{"compound": "Zr2NbO6", "space_group": "P-3m1, #164", "system": "+1% biaxial strain in the (0001) plane", "method": "PET-OMAD-S (machine-learned potential)", "volume [Å³/atom]": 10.6}
{"compound": "hcp metallic lithium", "system": "+3.6% biaxial strain in the (11-20) plane", "lab value": "unstrained Li (P63/mmc): volume = 21.34 Å³/atom (78 K, diffraction)", "method": "optB88-vdW", "volume [Å³/atom]": 21.1}